Computed values

LAK gives rhombohedral ordered LiTa0.5Nb0.5O3 (space group #146) (+2% [0001] uniaxial strain) a computed smallest valence-to-conduction band gap at the same k-point of 4.120 eV. HSE06 hybrid DFT predicts that orthorhombic lead(II) selenide (PbSe) (space group #63) has a computed smallest valence-to-conduction band gap at the same k-point of 1.294 eV. In experiments on PbSe (rocksalt, Fm-3m), the smallest direct gap is 0.29 eV (300 K, direct). DFT (PBE) predicts that rhombohedral ordered Sc0.5In0.25Ga0.25N (space group #166) has a computed smallest valence-to-conduction band gap at the same k-point of 2.272 eV. PBE0@PBE gives HfSnSi2O8 (space group P2) (+1% biaxial strain in the (010) plane) a computed smallest valence-to-conduction band gap at the same k-point of 5.770 eV. DFT (PBE) predicts that rhombohedral lithium metathioborate (LiBS2) (space group #160) (P = 2 GPa) has a computed smallest valence-to-conduction band gap at the same k-point of 1.191 eV. DFT (PBEsol) gives SrGaGeH (space group P3m1) (+2% biaxial strain in the (10-10) plane, other dimensions held) a computed smallest valence-to-conduction band gap at the same k-point of 0.193 eV. HSE06 hybrid DFT predicts that ilmenite potassium metaantimonate has a computed smallest valence-to-conduction band gap at the same k-point of 4.777 eV. WC predicts that rhombohedral HfSi5N8 (space group #166) has a computed smallest valence-to-conduction band gap at the same k-point of 1.768 eV. LAK gives tetragonal LiNaAsPN4 (space group #82) a computed smallest valence-to-conduction band gap at the same k-point of 5.250 eV. HSE06 hybrid DFT predicts that Cs2Cu2TiSe4 (space group P42/mcm) has a computed smallest valence-to-conduction band gap at the same k-point of 2.652 eV. DFT (PBE) gives cubic NbTl6AsSe8 (space group #215) a computed smallest valence-to-conduction band gap at the same k-point of 1.156 eV. HSE06 hybrid DFT predicts that tetragonal MnRbSb (space group #129) (fixed CsMnSb cell) has a computed smallest valence-to-conduction band gap at the same k-point of 1.462 eV and a maximum local spin moment of 4.305 μ_B. When unstrained MnRbSb (P4/nmm) is measured, the ordered moment is 4.22 μB (powder, for Mn, 9.9 K, neutron diffraction).